Formula; Space group; System; Theory; Atomic volume [A^3/atom]; experiment
Hg2 S6 Se1 Zn5; R3m, no. 160; -0.75% (0001) biaxial strain; WC; 21.4; -
Bi3 Sb1 Se1 Te5; Cm, no. 8; -; PET-OMat-S+D3(BJ) (machine-learned potential); 32.5; -
δ-WN; P-6m2; -; optB88-vdW; 10.3; volume = 10.23 Å³/atom (diffraction)
Ag1 C2 Co1; Amm2, no. 38; -; MACE-MPA-0 (machine-learned potential); 10.7; -